Simulation summary

Crystal  Space group  Case  Functional  Remark  Result  lab value
rhombohedral ordered Ge$_{0.6}$Si$_{0.4}$  R3m  -  MACE-MPA-0 (machine-learned potential)  -  E$_{form}$ 0.02 eV/atom  -
trigonal ordered Mg$_{0.25}$Cd$_{0.25}$Zn$_{0.5}$O  P3m1  +1.5% biaxial strain in the (0001) plane  PBEsol  -  lattice strain perpendicular to the (0001) planes -1.580 %  -
Cd5Be2S7  R3m  -  PET-OMat-S (machine-learned potential)  -  volume per atom 22.7 Å^3/atom  -
orthorhombic YFeB$_{4}$  Pbam  -  PBE  -  volume per atom 9.4 Å^3/atom  -
cubic TiNbCl$_{6}$  Fm-3m  at 1 GPa  PBEsol  -  length of lattice vector a 9.470 angstrom; mass density 2.764 g cm⁻³; mean NN distance 2.356 angstrom; shortest Cl–neighbor distance in the first coordination shell 2.352 angstrom; largest Cl–ligand distance in the first coordination shell 2.383 angstrom; dilatation ΔV/V -1.630 %  -
corundum-type thallic oxide  -  -  SevenNet-0 (machine-learned potential)  -  bulk elastic modulus 107 GPa  Tl2O3 (Ia-3): bulk modulus = 147 GPa (powder, equation of state)
tetragonal HfV$_{2}$H$_{4}$  I4$_{1}$/a  -2% biaxial strain in the (100) plane  PBE  -  cell length c 7.675 angstrom; mass density 8.383 g cm⁻³; mean NN distance 1.818 angstrom; shortest Hf–neighbor distance in the first coordination shell 2.014 angstrom; largest Hf–ligand distance in the first coordination shell 2.037 angstrom; lattice strain perpendicular to the (100) planes 2.133 %  -
ZrTiO4  I-4m2  -  PBEsol+D3(BJ)-ATM  -  volume per atom 12.6 Å^3/atom  -
tetragonal KAgIn$_{2}$Se$_{4}$  I-4  at 2 GPa  PBE  -  length of lattice vector a 7.112 angstrom; cell length c 8.974 angstrom; mass density 5.067 g cm⁻³; mean NN distance 2.679 angstrom; shortest K–neighbor distance in the first coordination shell 3.169 angstrom; largest K–ligand distance in the first coordination shell 3.169 angstrom  -
RbKPtI6  F-43m  +1.5% uniaxial strain along [111]  PBE  doubtful: the gap is so narrow that the bands may be inverted  harmonic average of the effective mass of holes over crystal directions 0.749 m_e  -
rhombohedral graphite (carbon)  R-3m  -  rev-vdW-DF2  -  volume per atom 8.8 Å^3/atom  volume = 8.74 Å³/atom (diffraction)
trigonal Si$_{2}$CGe  P3m1  at 4 GPa  GFN1-xTB (tight binding)  -  near-Fermi-level density of states (DOS, window half-width ≈ 0.2 eV) 0.072 states/eV per atom  -
monoclinic ordered ZnSnP$_{1.5}$As$_{0.5}$  C2  -  GLLB-SC  -  harmonic average of the effective mass of holes over crystal directions 0.187 m_e  -
tetragonal W$_{2}$AuAl$_{5}$  P4/mmm  -  EAM (force field)  -  bulk elastic modulus 111 GPa  -
orthorhombic Nb$_{2}$MoSi$_{6}$  C222  -  TPSS  doubtful: it includes the strain energy of another functional's geometry  E$_{form}$ -0.58 eV/atom  -
SnScSbTe4  -  sheet  revTPSS  doubtful  IP 5.66 eV  -